Computed values

formula	space group	case	functional	result	expt.
orthorhombic TaB (tantalum boride)	Cmcm	-	mTASK	DOS within ~0.2 eV of E_F 0.187 states/eV per atom; mean carrier speed at the Fermi energy 7.229 10⁵ m/s	-
orthorhombic MnFeB2 (manganese iron boride)	Amm2	-	HISS	DOS within ~0.2 eV of E_F 0.180 states/eV per atom; spin polarization P close to the Fermi level 17.54 %; isotropic shear modulus μ (Hill approximation) 153.7 GPa; modulus of elasticity (Hill average) 343.1 GPa; maximum atom-resolved spin moment 3.397 μ_B; Poisson's ratio (Voigt–Reuss–Hill average) 0.116	-
Ti2SSe3	Pm	-	PBEsol	DOS within ~0.2 eV of E_F 0.275 states/eV per atom	-
cubic TaOs2In intermetallic	Fm-3m	-	PBEsol	DOS within ~0.2 eV of E_F 0.062 states/eV per atom	-
orthorhombic Hf2Nb2N3 (hafnium niobium nitride)	Imm2	fixed Hf2W2N3 cell	r2SCAN+SOC	DOS within ~0.2 eV of E_F 0.362 states/eV per atom	-
fluorite-type In2Au	-	+1.5% strain applied along the [110] axis	HSE06	DOS within ~0.2 eV of E_F 0.308 states/eV per atom; mean carrier speed at the Fermi energy 13.73 10⁵ m/s; strain energy E_s 0.995 meV atom⁻¹; longitudinal stress in uniaxial tension (+) or compression (−) 0.717 GPa	-
trigonal BaScAu2Ga2 intermetallic	P-3m1	-	HISS	DOS within ~0.2 eV of E_F 0.376 states/eV per atom; isotropic shear modulus μ (Hill approximation) 33.93 GPa; modulus of elasticity (Hill average) 87.79 GPa; elastic stiffness c11 157.3 GPa; elastic stiffness c12 71.00 GPa; elastic stiffness c13 23.75 GPa	-
orthorhombic Ta5In3 intermetallic	Cmmm	-	optPBE-vdW	DOS within ~0.2 eV of E_F 0.589 states/eV per atom	-
fluorite-type Al2Pt	-	-	vdW-DF-C09	DOS within ~0.2 eV of E_F 0.396 states/eV per atom; mean carrier speed at the Fermi energy 9.959 10⁵ m/s	-
tetragonal Zn2Cu intermetallic	P4/nmm	(001)-plane biaxial strain: -1.2%	TPSS	DOS within ~0.2 eV of E_F 0.215 states/eV per atom	-
monoclinic GaInAsSb	P2_1/m	-	r2SCAN	DOS within ~0.2 eV of E_F 0.377 states/eV per atom	-
cubic Si4C3Ge	P-43m	under 6 GPa pressure	HSE06	DOS within ~0.2 eV of E_F 0.068 states/eV per atom	-
orthorhombic HfTiPt2W2 intermetallic	Imm2	-	r2SCAN+rVV10	DOS within ~0.2 eV of E_F 0.955 states/eV per atom	-
tetragonal V3Cu2 intermetallic	I4/mmm	under 3 GPa pressure	PBEsol	DOS within ~0.2 eV of E_F 0.721 states/eV per atom	-
trigonal TiMoN (titanium molybdenum nitride)	P31m	-	r2SCAN	DOS within ~0.2 eV of E_F 0.447 states/eV per atom	-
tetragonal Zn4CuSi (zinc copper silicide)	P4/mmm	-	AM05	DOS within ~0.2 eV of E_F 0.260 states/eV per atom	-
orthorhombic TaAu intermetallic	Cmme	-	HISS	DOS within ~0.2 eV of E_F 0.542 states/eV per atom; mean carrier speed at the Fermi energy 6.256 10⁵ m/s	-
Ag2HgSbTe4	I-42m	-	HSE06	DOS within ~0.2 eV of E_F 0.362 states/eV per atom	-
BaMgCu2	R3m	-	HSE06	DOS within ~0.2 eV of E_F 0.500 states/eV per atom; mean carrier speed at the Fermi energy 5.496 10⁵ m/s; isotropic shear modulus μ (Hill approximation) 11.85 GPa; modulus of elasticity (Hill average) 31.65 GPa; elastic stiffness c11 61.17 GPa; elastic stiffness c12 28.02 GPa	-
1T-ZrTe2	P-3m1	+1.5% uniaxial strain along [1-100]	LDA	DOS within ~0.2 eV of E_F 0.318 states/eV per atom; mean carrier speed at the Fermi energy 4.204 10⁵ m/s; strain energy E_s 1.460 meV atom⁻¹; longitudinal stress in uniaxial tension (+) or compression (−) 1.111 GPa	-
trigonal Pt2TiS2Se4	P3m1	(0001)-plane biaxial strain: -1%	r2SCAN+D3(BJ)	DOS within ~0.2 eV of E_F 0.181 states/eV per atom; strain energy E_s 2.167 meV atom⁻¹; average in-plane stress (tensile positive) -1.694 GPa	-
MnGe	P213	-	HISS	DOS within ~0.2 eV of E_F 0.294 states/eV per atom; spin polarization P close to the Fermi level -9.02 %; maximum atom-resolved spin moment 4.270 μ_B	ordered moment = 1.83 μB (B20 cubic, for Mn, 10 K, neutron powder diffraction)
trigonal SnPbSi (tin lead silicide)	P-3m1	fixed SnGeSi cell	AM05	DOS within ~0.2 eV of E_F 0.391 states/eV per atom	-
trigonal Y2ZnAl3 intermetallic	P3m1	fixed Y2ZnGa3 cell	HSEsol+SOC	DOS within ~0.2 eV of E_F 0.392 states/eV per atom	-
trigonal Ti3C2 (titanium carbide)	P-3m1	-	r2SCAN+SOC	DOS within ~0.2 eV of E_F 0.647 states/eV per atom	-
PtNi3	R-3m	-	SOGGA	DOS within ~0.2 eV of E_F 1.590 states/eV per atom; mean carrier speed at the Fermi energy 2.693 10⁵ m/s; spin polarization P close to the Fermi level -76.84 %; maximum atom-resolved spin moment 0.714 μ_B	-
orthorhombic Hf4CN3	Cmmm	-	PBEsol	DOS within ~0.2 eV of E_F 0.251 states/eV per atom; isotropic shear modulus μ (Hill approximation) 183.8 GPa; modulus of elasticity (Hill average) 452.6 GPa; Poisson's ratio (Voigt–Reuss–Hill average) 0.231; longitudinal acoustic velocity (polycrystalline average) 6.184 km/s; polycrystalline shear wave velocity 3.657 km/s	-
tetragonal BaLaCuO4 (barium lanthanum copper oxide)	I4mm	(001)-plane biaxial strain: +1%	LDA	DOS within ~0.2 eV of E_F 0.260 states/eV per atom	-
hexagonal WNb4CN4	P-6m2	-	PBEsol	DOS within ~0.2 eV of E_F 0.245 states/eV per atom; isotropic shear modulus μ (Hill approximation) 216.1 GPa; modulus of elasticity (Hill average) 534.7 GPa; elastic stiffness c11 608.7 GPa; elastic stiffness c12 206.3 GPa; elastic stiffness c13 161.4 GPa	-
cubic MgZrPdGa intermetallic	F-43m	-	MS2	DOS within ~0.2 eV of E_F 0.394 states/eV per atom; mean carrier speed at the Fermi energy 5.772 10⁵ m/s	-
rhombohedral HfSn2Se6 (hafnium tin selenide)	R-3	+1.2% strain applied along the [11-20] axis	rev-vdW-DF2	DOS within ~0.2 eV of E_F 0.282 states/eV per atom; strain energy E_s 0.985 meV atom⁻¹; longitudinal stress in uniaxial tension (+) or compression (−) 0.821 GPa	-
orthorhombic AlW2C2 (aluminum tungsten carbide)	Immm	-	HSE12s+SOC	DOS within ~0.2 eV of E_F 0.262 states/eV per atom	-